We ran GGA-PBEsol on RhAu (I41/amd) and found that its net magnetic moment μ is 0.42 μ_B/atom.
We ran GGA-PBEsol on MgBe2ZnSe2S2 (P2) and found that its incompressibility is 72 GPa.
When Mn2BiSe (C2/m) is calculated with r²SCAN, the length of lattice vector a is 6.755 Å, the lattice parameter b is 3.902 Å, the c-axis lattice parameter is 7.152 Å, the density ρ is 7.384 g/cm³, the avg. NN distance rNN is 2.774 Å and the mean bond length at the Se site for 6-fold coordination is 2.727 Å.
We ran HSE on Ba2SrNBi (P4/mmm) (remark: doubtful: the gap is so narrow that the bands may be inverted) and found that its electron band mass is 0.12 mₑ.
When WHfMoO6 (P1) is calculated with PBEsol+DMFT (remark: not the ground state), the max. long-lived d moment (PM state) is 1.349 Bohr magnetons and the maximum short-time (τ = 0) d-shell moment is 1.919 Bohr magnetons.
When ZrTaV4 (F-43m) is calculated with mBEEF, the density of states within about 0.2 eV of the Fermi energy is 1.658 states/eV per atom.
In the lab, unstrained InSb (zinc blende, F-43m) shows a highest zone-centre phonon of 180 cm⁻¹ (Raman spectroscopy). When InSb ((001) biaxial strain, ε = +2%) is calculated with GGA-PBEsol (remark: without LO-TO splitting), the top zone-centre optical mode is 170 cm-1.
We ran GGA-PBEsol on Mo6B3C (Amm2) (remark: without LO-TO splitting) and found that its top zone-centre optical mode is 587 cm-1.
When AgPSe (Pnma) is calculated with SOGGA, the volume is 21.6 Å³/atom.
We ran r²SCAN on SrCaMg4P2As2 (Cm) and found that its mean high-frequency relative permittivity is 7.234 and its polarization-averaged long-wavelength refractive index is 2.689.
We ran PET-OMat-S (machine-learned potential) on LaSc2Ni (P4/mmm) and found that its volume is 23.0 Å³/atom.
We ran PBEsol+DMFT on VTiCN (P4/nmm) and found that its max. long-lived d moment (PM state) is 0.180 Bohr magnetons, its maximum short-time (τ = 0) d-shell moment is 1.743 Bohr magnetons and its quasiparticle mass enhancement is 1.197.
When AlB2P3 (P3m1) (pressure: 4 GPa) is calculated with r²SCAN (remark: without LO-TO splitting), the top zone-centre optical mode is 779 cm-1.
We ran HSE on KRbLaYTe4 (P2/m) (+1.6% (001) biaxial strain, out-of-plane dimension fixed) and found that its avg. NN distance rNN is 3.291 Å, its distance from lanthanum to the closest atom in its first coordination shell is 3.238 Å and its largest La–ligand distance in the first coordination shell is 3.253 Å.
In experiments on unstrained TaC (Fm-3m), the volume is 11.04 Å³/atom (diffraction). We ran rev-vdW-DF2 on cubic TaC ((110) biaxial strain, ε = +0.8%) and found that its volume is 11.2 Å³/atom.
We ran r²SCAN on SrCd2Si2 (I4/mmm) and found that its volume is 22.5 Å³/atom.